Crystal; Symmetry; Case; Functional; Remark; Highest zone-center phonon frequency [cm-1]; observed
1T-HfSe2; P-3m1; biaxial ε∥ = +3%, (0001) plane; PET-OMat-S+D3(BJ) (machine-learned potential); without LO-TO splitting; 204; -
B2 VRu; Pm-3m; biaxial ε∥ = -2%, (001) plane; SevenNet-l3i5 (machine-learned potential); without LO-TO splitting; 60; -
HfTiSi4; F222; -; PET-OMat-S (machine-learned potential); without LO-TO splitting; 385; -
PbSe; -; atomically thin sheet, +2.4% in-plane biaxial strain; optB88-vdW; without LO-TO splitting; 170; -
MnFeNi6; P4/mmm; -; MACE-MPA-0 (machine-learned potential); without LO-TO splitting; 265; -
In2GaP3; I-4m2; -; PBEsol+D3; without LO-TO splitting; 355; -
TiMoRu6; P-6m2; -; MACE-MPA-0 (machine-learned potential); without LO-TO splitting; 199; -
ZrGeO4; R-3m; -; PET-OMat-S (machine-learned potential); without LO-TO splitting; 1013; ZrGeO4 (I41/a): highest zone-centre phonon = 802 cm⁻¹ (powder, Raman spectroscopy)
Mo4Se5Te3; Pm; biaxial ε∥ = -1%, (001) plane; PBE+D3(BJ); without LO-TO splitting; 333; -
FeSi-type OsSi; P213; -; PET-MAD-S 1.6+D3(BJ) (machine-learned potential); without LO-TO splitting; 469; -
RuGe; Pm-3m; +2.4% uniaxial strain along [001], other dimensions held; PBEsol; without LO-TO splitting; 158; -
Ti4ZnGaC2; P-6m2; -; PET-OMat-S (machine-learned potential); without LO-TO splitting; 640; -
CoAgCu2; R-3m; -; EAM (force field); without LO-TO splitting; 267; -
Ba2ZrTiO6; P4mm; -; PBE; without LO-TO splitting; 726; -
AgInPBr; P2/m; -; PET-OMAD-S (machine-learned potential); without LO-TO splitting; 264; -
3R-MoS2; -; biaxial ε∥ = -1.5%, (0001) plane; LDA; without LO-TO splitting; 476; unstrained MoS2 (P63/mmc): highest zone-centre phonon = 470 cm⁻¹ (300 K, infrared reflectivity)